First-principles data

KLiTe [P4/nmm, #129] by AFQMC on the volume (with the RPA's size correction and r²SCAN+rVV10's curve) => volume by AFQMC 29.42 Å³ per atom, bulk modulus by AFQMC 23 GPa; vs lab value: volume = 30.12 Å³/atom (diffraction)